Simulation summary

formula & space group & system & functional & remark & result & lab value \\
\hline
rubidium tantalate (RbTaO$_{3}$) & R$\bar{3}$ & - & HSE06 & without LO-TO splitting & highest Γ-point phonon frequency 795 cm^-1 & - \\
Pt$_{4}$CrHf & Pmmm & on the lattice of HfMoPt4 & PBEsol+DMFT & - & calculated band gap 0.00 eV & - \\
GaIrMg & I4mm & - & vdW-DF3-opt2 & - & mean atomic volume 15.2 Å³/atom & - \\
barium dioxide (BaO$_{2}$) & Cmcm & -3.6% uniaxial strain along [010] & SevenNet-l3i5 (machine-learned potential) & - & mean atomic volume 21.4 Å³/atom & unstrained BaO2 (I4/mmm): volume = 16.33 Å³/atom (diffraction) \\
Ba2Au2Sn & Immm & +3% biaxial strain in the (100) plane & r²SCAN & - & lattice constant a 4.708 angstrom; lattice parameter b 6.769 angstrom; unit-cell edge length c 9.889 angstrom; ρ 8.295 g/cm3; average nearest-neighbor distance 3.168 angstrom; shortest Ba–X distance (X in the first shell) 3.433 angstrom & - \\
Zn$_{3}$CdMgO$_{5}$ & R3m & - & PET-OMat-S+D3(BJ) (machine-learned potential) & - & bulk modulus B 121 GPa & - \\
Mg$_{2}$HgSSe$_{2}$ & P3m1 & - & r²SCAN & without LO-TO splitting & highest Γ-point phonon frequency 341 cm^-1 & - \\
NbV$_{2}$Zr$_{3}$N$_{6}$ & P3m1 & - & MACE-MPA-0 (machine-learned potential) & - & mean atomic volume 10.9 Å³/atom & - \\
InGa3AlAs2Sb3 & Cm & at 4.5 GPa & HSE06 & without LO-TO splitting & highest Γ-point phonon frequency 357 cm^-1 & - \\
CdCu$_{2}$I$_{4}$ & I$\bar{4}$2m & - & r²SCAN & - & E$_{form}$ -0.55 eV/atom & - \\
c-boron nitride & - & +3.6% uniaxial strain along [001], other dimensions held & HSE06+BSE & - & index of refraction at 589 nm (excitons included) 2.264 & unstrained BN (zincblende, F-43m): refractive index = 2.117 (nominally at 540-590 nm) \\
Ga$_{2}$Rh$_{3}$V & P4/mmm & - & GGA-PBEsol & - & mean atomic volume 13.3 Å³/atom & - \\
Sn$_{5}$InNi$_{6}$ & R32 & - & BLYP & doubtful: it includes the strain energy of another functional's geometry & E$_{form}$ -0.08 eV/atom & - \\
HfSc$_{2}$In & P4/mmm & - & PET-MAD-S 1.6 (machine-learned potential) & doubtful: it relaxed to a cell whose proportions differ from the given one's by over 8% & single-crystal elastic constant C44 64.34 GPa; isotropic Poisson ratio (VRH) 0.243; longitudinal sound speed in the polycrystalline material 4.060 km/s; transverse acoustic velocity v$_{T}$ in polycrystalline form 2.364 km/s; Debye temperature Θ$_{D}$ from the average sound velocity 275.6 K & - \\
NbHf2SiC4 & P3m1 & - & HISS & - & mean atomic volume 13.9 Å³/atom & - \\
Ca$_{2}$SF$_{2}$ & I4/mmm & - & r²SCAN & - & mean atomic volume 16.5 Å³/atom & - \\
Ti$_{2}$HfC$_{3}$ & P3m1 & - & HSE06 & - & calculated band gap 0.00 eV & - \\
AlGa$_{2}$P$_{2}$As & I$\bar{4}$m2 & - & r²SCAN-L & - & E$_{form}$ -0.55 eV/atom & - \\
RuSrBa$_{2}$O$_{6}$ & R$\bar{3}$ & - & GGA-PBEsol & not the ground state & calculated band gap 0.00 eV & - \\
Bi$_{3}$AsSe$_{3}$Te$_{3}$ & R3m & on the lattice of Bi3SbSe3Te3 & r²SCAN+D3(BJ) & without LO-TO splitting & highest Γ-point phonon frequency 185 cm^-1 & - \\
Ba2OBrI & C2/m, no. 12 & constrained to the Sr2OBrI lattice & r²SCAN & doubtful: two programs disagree under PBEsol & calculated band gap 3.32 eV & - \\
Al$_{3}$B$_{2}$P$_{3}$As$_{2}$ & R3m & +1.5% biaxial strain in the (0001) plane, other dimensions held & HSEsol & - & calculated minimum direct energy gap 1.291 eV; total energy per atom referenced to zero strain 5.657 meV atom⁻¹; mean in-plane stress σ$_{∥}$ (positive = tensile) 3.360 GPa & - \\
Re2WTaP4 & Fmm2, no. 42 & - & r²SCAN+SOC & - & mean atomic volume 14.5 Å³/atom & - \\
VMg$_{3}$O$_{4}$ & P2/c & -3.6% biaxial strain in the (100) plane, other dimensions held & GGA-PBEsol & doubtful: two programs disagree under PBEsol & total energy per atom referenced to zero strain 32.64 meV atom⁻¹ & - \\
defect stannite zinc indium selenide & I$\bar{4}$2m & - & GGA-PBEsol & - & mean atomic volume 26.5 Å³/atom & ZnIn2Se4 (I-4): volume = 26.60 Å³/atom (diffraction) \\
AgCNS & R3m & +0.5% uniaxial strain along [1-100] & HSE06 & - & calculated minimum direct energy gap 3.794 eV & - \\
Pb$_{2}$In$_{2}$KCs & P4mm & +1.12% shear strain between [100] and [001] & r²SCAN & without LO-TO splitting & highest Γ-point phonon frequency 127 cm^-1 & - \\
Ga$_{3}$InP$_{3}$As & P3m1 & - & PET-MAD-S 1.6 (machine-learned potential) & - & E$_{form}$ -0.43 eV/atom & - \\
Al4InP3Se3 & Pmm2 & - & SCAN+rVV10 & - & calculated band gap 1.38 eV & - \\
AgHS & Aem2 & - & G0W0+BSE & - & index of refraction at 589 nm (excitons included) 2.440 & - \\
ordered Sc$_{0.5}$Al$_{0.5}$N & P4/mmm & +3.6% biaxial strain in the (001) plane & r²SCAN & - & calculated minimum direct energy gap 1.159 eV & - \\
InCu$_{2}$Rh & P4/mmm & - & SevenNet-l3i5 (machine-learned potential) & - & bulk modulus B 130 GPa & - \\